Computed values

Ga4Al3N7 in R3m was studied in r²SCAN, where its computed band gap equals 2.3 eV.

trigonal W3S2Se4 in P3m1, #156 (+1.5% uniaxial strain along [11-20]) was studied in rev-vdW-DF2, where its hole mass (harmonic mean over directions) equals 0.901 m_e, its energy relative to the unstrained cell equals 2.545 meV/atom and its uniaxial stress, positive in tension equals 2.717 GPa.

pyrite PdSe2 was studied in r²SCAN, where its volume equals 20 Å³ per atom. Measurements on PdSe2 (Pbca) find a volume of 21.20 Å³/atom (diffraction).

BaLaNO in Pca21 was studied in r²SCAN, where its formation energy equals -2.2 eV per atom.

Within r2SCAN+rVV10, trigonal ordered W0.5Mo0.5Se0.25Te1.75 in P3m1, #156 is found to have a hole mass (harmonic mean over directions) of 1.482 m_e.

Within r²SCAN, tetragonal LiCu2Au in I-4m2, #119 (+1.6% biaxial strain in the (110) plane) is found to have a strain normal to the (110) plane of -1.103 %.

Within M06-SX, tetragonal Al2Cu2PtIrTi2 in P-4m2, #115 is found to have a density of states within about 0.2 eV of the Fermi level of 0.383 states/eV per atom.

cubic Pb3Y in Pm-3m, #221 was studied in GW (G0W0@PBE) (remark: doubtful), where its density of states within about 0.2 eV of the Fermi level equals 0.566 states/eV per atom and its mean Fermi velocity equals 5.689 10⁵ m/s.